DFT results

compound  symmetry  case  theory  result  experiment
SrSiN₂  C2/c, no. 15  -  r²SCAN  volume per atom 12.9 Å³/atom  SrSiN2 (P21/c): volume = 13.71 Å³/atom (150 K, diffraction)
spinel CdCr2Se4  Fd-3m  (111) surface  r²SCAN  E_surf 0.80 J m⁻²  -